| Compound | Space group | Case | Theory | Remark | Result | measured |
|---|---|---|---|---|---|---|
| Be4Hf3ScGe4 | P-6m2 | - | DFT (r2SCAN) | - | ρ(300 K) for 8 nm × 8 nm wire from r2SCAN 36.2 μΩ cm | - |
| Ge2SeS | R3m | (10-17) surface | DFT (r2SCAN) | - | surface formation energy 0.22 J/m2 | - |
| TaTcSi | P-62m | - | DFT (r2SCAN) | - | volume per atom 14.6 Å³/atom | - |
| Cu4SrAs3 | P4/mmm | (1 1 3) surface | DFT (r2SCAN) | - | work function 3.96 eV | - |
| NiAl2GeO6 | R3 | temperature: 300 | Boltzmann equation in PET-OMat, on a structure that the potential relaxed and DFT didn't | - | coherence fraction κ_C/κ_L at 300 K (MLIP, BTE) 2.75 %; proportion of heat-carrying phonon scattering due to 4-phonon interactions at 300 K (Peierls-Boltzmann equation, machine-learning force field) 2.3 %; κ-weighted median phonon MFP (MLIP, BTE, 300 K) 56.8 nm; BTE-calculated a-axis lattice thermal conductivity κ_L at T = 300 K using a machine learning potential (MLP) 13.89 W/(m K); lattice thermal conductivity along the b axis at 300 K from the Boltzmann transport equation with a machine-learning potential 13.89 W/(m K); κ_L along c at 300 K (MLIP-BTE) 16.78 W/(m K) | - |
| Al2SiO5 | I41/amd | - | DFT (r2SCAN) | - | calculated electronic band gap 6.41 eV | Al2SiO5 (Pnma): band gap = 9.1 eV (single crystal, XPS valence edge plus core-level electron energy loss onset) |
| TiZrZn2N4 | P3m1 | (01-14) surface | DFT (PBEsol) | - | surface formation energy 1.25 J/m2 | - |
| Nb2CaCN2 | P63/mmc | - | isotropic Eliashberg theory in PBEsol | - | isotropic Eliashberg T_c 3.2 K | - |
| CoFe5B2 | I-4m2 | - | DFT (r2SCAN) | - | volume per atom 9.9 Å³/atom | - |
| Pt5Pd3Se8 | P-4 | temperature: 300, grain: 50, mass of: Pt, mass: 106.4 | Boltzmann equation in r²SCAN, with Pt's mass set to 106.4 | - | wave-like tunneling fraction of the lattice thermal conductivity at 300 K from the Boltzmann transport equation in r2SCAN with the mass of one element altered 1.36 %; relative weight of four-phonon processes in the scattering of heat-conducting phonons at 300 K after changing the mass of one atomic species (r2SCAN Boltzmann transport) 7.7 %; mean free path Λ_50 at which the normalized cumulative κ_lat reaches 0.5 (r²SCAN BTE, one element's mass modified, T = 300 K) 139.3 nm; r2SCAN phonon thermal conductivity in the a direction at 300 K from Boltzmann transport theory with one element's mass artificially altered 13.67 W/(m K); b-direction κ_ph at 300 K from the Peierls–Boltzmann equation at the r²SCAN level, with one element assigned a different atomic mass 13.67 W/(m K); r²SCAN Boltzmann transport lattice thermal conductivity κ_lat along c at 300 K with an artificial mass for one element 11.13 W/(m K) | - |
| Nb3Ga11MgO24 | Cm | - | DFT (r2SCAN) | - | static dielectric constant ε_0 17.3 | - |
| ScTlS2 | R-3m | - | G0W0 from r²SCAN, with spin-orbit coupling where it matters, at 300 K | - | electron DOS effective mass (G0W0) 1.66 m₀ | - |
| Sc17CO6N10 | C2/m | - | DFT (r2SCAN) | - | optical transmission window width above the lowest-energy plasmon 0.41 eV; CIELAB chroma C*_ab 28; L* value 32; redness (a*) 19; CIE b* -21; smallest principal plasma frequency ħω_p 3.93 eV | - |
| C2O2F6 | C2 | - | r²SCAN+rVV10 | - | volume per atom 12.0 Å³/atom | - |
| wurtzite cadmium oxide | - | - | DFT (r2SCAN) | - | volume per atom 16.2 Å³/atom | CdO (Fm-3m): volume = 12.95 Å³/atom (diffraction) |
| Heusler MnCo2Si | Fm-3m | - | DFT (r2SCAN) | - | volume per atom 10.9 Å³/atom | volume = 11.09 Å³/atom (diffraction) |
| GaEr | Cmcm | - | r²SCAN+rVV10 | 4f levels left out | calculated electronic band gap 0.00 eV | - |
| Ir2RhNi2 | C2/m | - | DFT (r2SCAN) | - | crystallographic density D_x 15.79 g/cm3; ΔE vs. competing phases 32 meV per atom; atomization energy per atom 5.79 eV atom⁻¹; DOS at the Fermi level 1.09 per eV per atom | - |
| Cd2Ge2As3P | C2 | - | Boltzmann equation in r²SCAN+rVV10 | - | relative coherence contribution to the lattice thermal conductivity at 300 K (BTE, r2SCAN) 0.87 %; lattice thermal conductivity anisotropy κ_max/κ_min at 300 K (dispersion-corrected r2SCAN) 1.1; lattice thermal conductivity along the least conductive direction at 300 K (dispersion-corrected r2SCAN) 6.85 W/(m K); mean phonon Γ/ω (r2SCAN+vdW, 300 K) 1.2 %; BTE-calculated mean phonon thermal conductivity κ_ph at 300 K using the r²SCAN functional 7.16 W/(m K) | - |
| Li6MgU2O7N2 | C2/m | - | DFT (r2SCAN) | - | crystallographic density D_x 6.15 g/cm3; ΔE vs. competing phases 60 meV per atom; atomization energy per atom 5.25 eV atom⁻¹ | - |
| Ge3AsO8 | Immm | - | DFT (r2SCAN) | - | formation energy -1.54 eV atom⁻¹ | - |
| CsIO3 | R3m | temperature: 300 | Boltzmann equation in r²SCAN | - | r2SCAN direction-averaged lattice thermal conductivity κ_L at 300 K 1.07 W/(m K); r2SCAN BTE phonon thermal conductivity κ_ph in the direction of poorest heat conduction at 300 K 0.97 W/(m K); ratio of largest to smallest principal lattice thermal conductivity at 300 K from the phonon Boltzmann equation at the r²SCAN level 1.15; mean fractional phonon linewidth at T = 300 K from r²SCAN Boltzmann transport calculations 6.22 %; relative coherence contribution to the lattice thermal conductivity at 300 K (BTE, r2SCAN) 10.26 % | - |
| Mn2Ta | Fd-3m | - | DFT (r2SCAN) | - | fraction of incident solar radiation absorbed by a flat surface 39 %; visible light transmittance of a film 10 nm thick 15 %; −ε′/ε″ (633 nm) 0.00; reflectivity at 633 nm 57 %; average interband ε_2 from 800 to 2500 nm 49.6; volume-normalized absorption cross-section of a small spherical particle in water, averaged over λ = 700–1350 nm 3.7 μm² per μm³ | - |
| ZnI3 | C2 | (1 1 -1) surface | DFT (r2SCAN) | may be polar | surface formation energy 0.19 J/m2 | - |
| Rb2Na2Sn2Sb2BrCl | R3m | (10-14) surface | DFT (r2SCAN) | may be polar | surface formation energy 0.34 J/m2 | - |
| Be2Ni2Si | P3m1 | - | DFT (r2SCAN) | - | compression modulus 171 GPa | - |
| MgCu7Ge8O24 | P2/m | - | DFT (PBEsol) | - | formation energy -1.33 eV atom⁻¹ | - |
| Y7ZrW4N16 | P-1 | - | DFT (r2SCAN) | - | magnetic moment 0.00 μ_B/atom | - |
| Sn4SbTe7 | P-3m1 | - | r²SCAN+rVV10 | - | compression modulus 34 GPa | - |
| BeLi6O4 | P42/nmc | - | DFT (r2SCAN) | - | degree of cancellation of the positive thermal expansivity contribution by negative-γ phonon modes at T = 300 K (r2SCAN meta-GGA) 0.00 %; orientationally averaged coefficient of linear thermal expansion α_L at 300 K from fully quasiharmonic r²SCAN calculations 16.9 ppm/K; absolute deviation of the average CLTE at 300 K from 17 × 10⁻⁶/K, calculated with r²SCAN 1.0 ppm/K | - |
| K2Rb2Cs2O | I41/acd | wavelength: 633, thickness: 10 | r²SCAN, from the optical spectrum | - | Drude plasma frequency 2.29 eV | - |
| nickel germanate | Fd-3m | temperature: 300 | r²SCAN+U | without scattering by spins | lattice thermal conductivity along the most conductive direction at 300 K (BTE, r2SCAN+U) 35.89 W/(m K); directionally averaged isotopically pure lattice thermal conductivity κ_lat at 300 K from the Boltzmann transport equation with r²SCAN+U 37.11 W/(m K); κ_ph,a (300 K, r2SCAN+U BTE) 35.89 W/(m K); r2SCAN+U phonon thermal conductivity in the b direction at 300 K from the Boltzmann transport equation 35.89 W/(m K); r²SCAN+U Boltzmann transport lattice thermal conductivity κ_lat along [001] at 300 K 35.89 W/(m K) | - |